{"compound": "wurtzite CdSe", "space_group": "P6_3mc", "method": "DFT (PBEsol)", "volume [Å³/atom]": 28.0, "measured": "volume 28.05 Å³/atom (diffraction)"}
{"compound": "GeSi7C8", "space_group": "P3m1", "system": "+2% uniaxial strain along [0001]", "method": "PBE0@PBE", "theoretical smallest direct gap [eV]": 4.996}
{"compound": "ordered Cd0.5Zn0.5S", "space_group": "P6_3mc", "system": "+2% biaxial strain in the (10-10) plane, other dimensions held", "method": "GLLB-SC", "electron effective mass [m_e]": 0.18}
{"compound": "Mo2Cr2CN3", "space_group": "P-6m2", "system": "P-6m2 order with 20% unlike pairs", "method": "MACE-MPA-0 (machine-learned potential)", "shear modulus (Hill average) [GPa]": 171.3, "Young's modulus (Hill average) [GPa]": 448.1, "highest zone-centre vibration of the computed cell [cm⁻¹]": 649.0, "energy relative to the P3m1 order [meV/atom]": -1.311}
{"compound": "TiHf2C2N", "space_group": "I4mm", "system": "-4.5% uniaxial strain along [110], other dimensions held", "method": "DFT (PBEsol)", "theoretical band gap [eV]": 0.00}
{"compound": "NiO", "space_group": "R-3m", "method": "DFT (PBEsol)", "lattice constant a [Å]": 2.926, "lattice constant c [Å]": 7.091, "density [g/cm³]": 7.079, "mean distance to the nearest neighbour [Å]": 2.062, "shortest distance from Ni to its first shell of neighbours [Å]": 2.062, "longest distance from Ni to its first shell of neighbours [Å]": 2.062, "measured": "a = 4.18 Å (NaCl type, rhombohedrally distorted), density 6.79 g/cm³ (trigonal, 296 K, X-ray density)"}
{"compound": "LiInO2", "space_group": "R-3m", "system": "-1.5% uniaxial strain along [0001]", "method": "DFT (PBEsol)", "mean transverse strain [%]": 0.208}
{"compound": "Ru", "space_group": "Fm-3m", "method": "r2SCAN+rVV10", "density of states within about 0.2 eV of the Fermi level [states/eV per atom]": 1.026, "mean Fermi velocity [10⁵ m/s]": 7.134, "shear modulus (Hill average) [GPa]": 206.0, "Young's modulus (Hill average) [GPa]": 515.1, "elastic constant C11 [GPa]": 522.8, "elastic constant C12 [GPa]": 253.5, "measured": "Ru (cph, P63/mmc): Young's modulus 417 GPa; Ru (hcp, P63/mmc): shear modulus 173 GPa (298 K, annealed)"}